{"compound": "KAg2PO4", "space_group": "I-42m", "method": "DFT-PBEsol", "static permittivity": 11.2}
{"compound": "K2SnTeO6", "space_group": "No. 146", "method": "DFT-PBEsol", "static permittivity": 7.8}
{"compound": "ZnO (zinc oxide)", "space_group": "No. 186", "method": "DFT-PBEsol", "remark": "doubtful", "static permittivity": 10.7, "experimental value": "ZnO (wurtzite, P63mc): static permittivity = 8.5 (averaged)"}
{"compound": "KNa2LaI6 (potassium sodium lanthanum iodide)", "space_group": "No. 146", "system": "(0001) plane strained biaxially by +1.5%", "method": "DFT (r2SCAN)", "static permittivity": 6.7}
{"compound": "Fr2RbH3 (francium rubidium hydride)", "space_group": "No. 139", "method": "DFT-PBEsol", "static permittivity": 11.6}
{"compound": "Ba2AlTaO6 (barium aluminum tantalum oxide)", "space_group": "No. 225", "method": "DFT (r2SCAN)", "static permittivity": 24.3}
{"compound": "ordered CaS0.5Se0.5", "space_group": "No. 166", "system": "(0001) plane strained biaxially by +0.75%", "method": "DFT-PBEsol", "static permittivity": 12.1}
{"compound": "cristobalite-type PNO", "space_group": "No. 24", "system": "[100] axis strained uniaxially by -0.8%", "method": "DFT-PBEsol", "static permittivity": 6.4}
{"compound": "K2CdSnS4 (potassium cadmium tin sulfide)", "space_group": "No. 5", "system": "[010] axis strained uniaxially by -0.8%", "method": "DFT-PBEsol", "static permittivity": 9.6}
{"compound": "CdP2O6", "space_group": "No. 162", "method": "r2SCAN+D4", "static permittivity": 9.4}
{"compound": "Ti2Pt2GeSi", "space_group": "No. 160", "method": "DFT (LDA)", "remark": "doubtful", "static permittivity": 23.4}
{"compound": "CuAgGa2Br8", "space_group": "C2", "system": "at 3 GPa", "method": "DFT-PBEsol", "static permittivity": 6.2}
{"compound": "RbMgTlF4 (rubidium magnesium thallium fluoride)", "space_group": "No. 107", "system": "at the lattice parameters of KMgTlF4", "method": "DFT-PBEsol", "static permittivity": 12.7}
{"compound": "YCd2AsO6", "space_group": "No. 146", "method": "DFT (r2SCAN)", "static permittivity": 19.6}
{"compound": "SrCa2SSe2", "space_group": "Immm", "system": "-3.6% biaxial strain in the (001) plane", "method": "DFT (r2SCAN)", "static permittivity": 10.6}
{"compound": "ordered Cd0.5Zn0.5S", "space_group": "No. 160", "method": "DFT (r2SCAN)", "static permittivity": 9.1}
{"compound": "AgCuAl2Se4 (silver copper aluminum selenide)", "space_group": "No. 121", "method": "DFT-PBEsol", "remark": "doubtful", "static permittivity": 10.5}
{"compound": "MgBeSn2P2As2", "space_group": "No. 1", "method": "DFT-PBEsol", "remark": "doubtful", "static permittivity": 14.4}
{"compound": "Ba2LaNbO6 (barium lanthanum niobium oxide)", "space_group": "No. 12", "system": "[010] axis strained uniaxially by +1%", "method": "DFT (r2SCAN)", "static permittivity": 51.6, "experimental value": "unstrained Ba2LaNbO6 (C2/m): static permittivity = 45 (Hakki-Coleman resonator)"}
{"compound": "KNa2ZnH5 (potassium sodium zinc hydride)", "space_group": "No. 71", "method": "DFT-PBEsol", "static permittivity": 14.2}
{"compound": "SrBr3", "space_group": "P-1", "method": "DFT-PBEsol", "static permittivity": 11.5}
{"compound": "CaMgPd2O6", "space_group": "Amm2", "method": "r2SCAN+D3(BJ)", "static permittivity": 18.1}
{"compound": "Ca4AsS2Cl", "space_group": "No. 139", "method": "DFT-PBEsol", "remark": "doubtful", "static permittivity": 13.2}
{"compound": "Cs2AgSb (cesium silver antimonide)", "space_group": "No. 63", "method": "DFT-PBEsol", "remark": "doubtful", "static permittivity": 12.4}